[PBEsol] tetragonal MgCu2Zn4 (#139), neutral V(Zn) defect, 28 atoms per supercell, pure elements as reference: formation enthalpy = 0.52 eV
[PET-MAD-S 1.6 (machine-learned potential)] Ag5Cu4 (Fmmm), (010) surface, 4.0 Å film: γ_surf = 1.25 J m-2
[PBEsol] monoclinic Nb2WMo8 (#12), (001) surface, 13.6 Å thick layer: work function φ = 3.81 eV
[PBEsol] tetragonal MoMnIr2 (#123), neutral O(i) defect, supercell of 32 atoms (remark: doubtful: the result may have an error that comes from the set-up or the analysis): largest on-site spin moment = 1.617 μB
[PBEsol] rhombohedral InAl4P4As (#160), (11-20) surface, 4.0 Å thick layer: CBM depth below vacuum = 3.81 eV
[r2SCAN] hexagonal Y6Ga2Al (#189), neutral V(Y) defect (11-fold site), supercell of 27 atoms: N(E) within ~0.4 eV of EF = 1.035 states/eV per atom
[PBEsol] La2Ni3IrSn4 (C222): N(E) within ~0.4 eV of EF = 0.654 states/eV per atom
[HSE06] monoclinic Sr3Ir2Ga4 (#12), (010) surface, 8.9 Å thick layer: work function φ = 3.25 eV
[r2SCAN] monoclinic Mo3Al8 (#12), Ti(Mo) defect (12-fold site), on 1 of 9 sublattice sites: N(E) within ~0.4 eV of EF = 0.331 states/eV per atom
[PET-MAD-S 1.6 (machine-learned potential)] cubic CsKPdH6 (#216): Γ-point frequency of the computational cell's topmost phonon branch = 2011 1/cm, mixing energy relative to K2PdH6 and Cs2PdH6 in the Fm-3m structure = 21.93 meV per atom
[r2SCAN] BaGaAlTe4, (100) thin film, around 8 Å in thickness, indices relative to the ordered structure's axes, outermost Te exchanged for Se: CBM depth below vacuum = 3.32 eV
[PBEsol+DMFT] MgCoAs (Pnma), (010) surface, 7.9 Å film: calculated bandgap energy = 0.00 eV
[HSE06] monoclinic Ag2Al2S3Se (#5): calculated largest eigenvalue gap in the neighborhood of the Fermi level = 2.923 eV, calculated E_gap (HOMO-LUMO) = 2.923 eV
[HSE06] K2S3 (Cmc21), (100) surface, 14.3 Å film: calculated lowest direct band-gap energy E_dir = 2.512 eV
[r²SCAN+rVV10] tetragonal MgZnTe2 (#122): atomic volume = 30.7 Å^3/atom
[r2SCAN] rhombohedral perovskite LaNiO3, Na(La) defect, on 1 of 8 sublattice sites: spin polarization P close to the Fermi level = 55.49 %
[r²SCAN+D3(BJ)] tetragonal LaCuPdSb2 (#129), neutral B(i) defect, 40 atoms per supercell, pure elements as reference: formation enthalpy = 2.33 eV
[vdW-DF-cx] tetragonal Ir2CuO6 (#136) (remark: doubtful: it includes the strain energy of another functional's geometry): E_f = -0.89 eV per atom
[HSEsol] orthorhombic HfZr6C2N5 (#44): N(E) within ~0.4 eV of EF = 0.229 states/eV per atom
[r2SCAN] tetragonal RuPt (#129): E_f = -0.04 eV per atom
[BLYP] orthorhombic tantalum pentoxide (#55): calculated bandgap energy = 2.81 eV; vs experiment: Ta2O5 (Amm2): band gap = 4.0 eV (powder, diffuse reflectance)
[PBEsol] trigonal Rb2NaRhCl6 (#164), (10-10) surface, 12.0 Å thick layer: ionization potential = 5.21 eV
[HSE06+D3(BJ)] monoclinic Bi2Sb4SeTe8 (#12): calculated bandgap energy = 0.46 eV
[r2SCAN] monoclinic Ca3Pt6B2Si (#12), neutral V(Ca) defect (20-fold site), supercell of 36 atoms: average displacement of first-nearest-neighbor atoms away from the defect site = -0.033 Å, maximum atomic displacement in the host lattice = 0.372 Å